Calculated properties

Compound; Space group; measured; Functional; Average volume per atom [Å^3/atom]
Na2PuSSe2; C2/m, No. 12; -; r2SCAN; 25
CeRb3Se6Th2; C2/m, No. 12; -; r2SCAN+rVV10; 32
GeMnRh; P-62m, No. 189; GeMnRh (Ima2): volume 14.71 Å³/atom (diffraction); r2SCAN; 15
Hg2O8Pt3; R-3m, No. 166; -; r2SCAN; 13